First-principles data

When Mg₂Cd₅STe₆ [Cm, monoclinic] is calculated with PET-OMAD-S (machine-learned potential), the energy of formation is -0.5 eV/atom.
When CoB₂PbO₆ [R-3, rhombohedral] is calculated with DFT (r2SCAN), the density is 6.264 g/cm³, the mean distance to the nearest neighbour is 1.532 Å, the lattice constant a is 4.810 Å, the lattice constant c is 15.23 Å and the mean distance from the Pb site to its 6 nearest neighbours is 2.210 Å.
We ran PET-OMat-S (machine-learned potential) on Mn₅Pt [Cmmm, orthorhombic] (+1.12% shear strain between [001] and [100]) and found that its energy relative to the unstrained cell is 0.523 meV/atom and its shear stress is 1.144 GPa.
We ran DFT (PBEsol) on Sr₆AsP₂At₃ [C2/c, monoclinic] and found that its volume is 35 Å³/atom.
When NpS₂ [P4/nmm, tetragonal] is calculated with mBEEF, the calculated band gap is 0.0 eV.
We ran DFT (PBEsol) on NpIr₂Si₂ [P4/nmm, tetragonal] (+1.5% uniaxial strain along [001]) (remark: not the ground state) and found that its net moment is 0.7 μB/atom.
When Pd₃Ag₂ [P4/mmm, tetragonal] (-1% biaxial strain in the (001) plane) is calculated with DFT (PBEsol), the density of states within about 0.2 eV of the Fermi level is 0.808 states/eV per atom, the energy relative to the unstrained cell is 1.280 meV/atom and the mean in-plane stress, positive in tension is -1.633 GPa.
We ran DFT (PBEsol) on CoNi₃In₂ [Cm, monoclinic] and found that its energy of formation is 0.1 eV/atom.
We ran DFT (PBEsol) on Hf₃GaC [Pm-3m, cubic] and found that its calculated band gap is 0.0 eV.
We ran DFT (PBEsol) on tetrataenite (FeNi) (at 4 GPa) and found that its volume is 11 Å³/atom. Experimentally, FeNi (P4/mmm) at ambient pressure has a volume of 11.49 Å³/atom (diffraction).
We ran HSE06+D3(BJ) on C₁₄H₄Se₁₂ [P-1, triclinic] (on the lattice of C14H4S12) and found that its mean electron mass is 1.68 m_e.
We ran DFT (r2SCAN) on Sr₄CaZn [P4/mmm, tetragonal] (-3.6% biaxial strain in the (001) plane, other dimensions held) and found that its density of states within about 0.2 eV of the Fermi level is 1.108 states/eV per atom, its energy relative to the unstrained cell is 13.83 meV/atom and its mean in-plane stress, positive in tension is -1.521 GPa.
We ran DFT (PBEsol) on TlSe-type InGaTe₂ (+2% uniaxial strain along [100]) and found that its volume is 29 Å³/atom.
We ran DFT (r2SCAN) on Hf₃Pt [Cmcm, orthorhombic] (on the lattice of Hf3Co) and found that its density of states within about 0.2 eV of the Fermi level is 0.992 states/eV per atom.
When MnPtNi₂N [P4/mmm, tetragonal] (spins up-up-down) is calculated with DFT (r2SCAN), the net moment is 0.4 μB/atom.
We ran DFT (r2SCAN) on CoAu₃C₆N₆ [P-31m, trigonal] (remark: doubtful: two programs disagree under PBEsol) and found that its energy of formation is 0.3 eV/atom.